Calculated properties

* ZnTe (I4/m): SevenNet-l3i5 (machine-learned potential) formation energy per atom -0.36 eV atom⁻¹; vs experimental value: ZnTe (F-43m): formation enthalpy -30 kcal/mol (298 K)
* Li3CeBi2 (P-3m1), -0.75% biaxial strain parallel to (10-10): PET-OMat-S (machine-learned potential) lowest optical phonon frequency at Γ (imaginary shown as negative) 62.17 1/cm
* Na3Ba2CaP2Sb (Amm2): MACE-MPA-0 (machine-learned potential) V/N 28.6 Å3/atom
* NaAuTe (F-43m): mBEEF V/N 24.0 Å3/atom; vs experimental value: NaAuTe (P63/mmc): volume 25.54 Å³/atom (diffraction)
* Ti6NbMoGe4 (C2/m): DFT-HSE06 formation energy per atom -0.55 eV atom⁻¹
* RhPdZn2 (P4/mmm): DFT-r2SCAN V/N 13.5 Å3/atom
* monoclinic NbTe2: rev-vdW-DF2 density of electronic states g(E) within roughly 0.4 eV on either side of the Fermi level 0.456 states/eV per atom
* LiSrAs (P-6m2): DFT-PBEsol formation energy per atom -0.95 eV atom⁻¹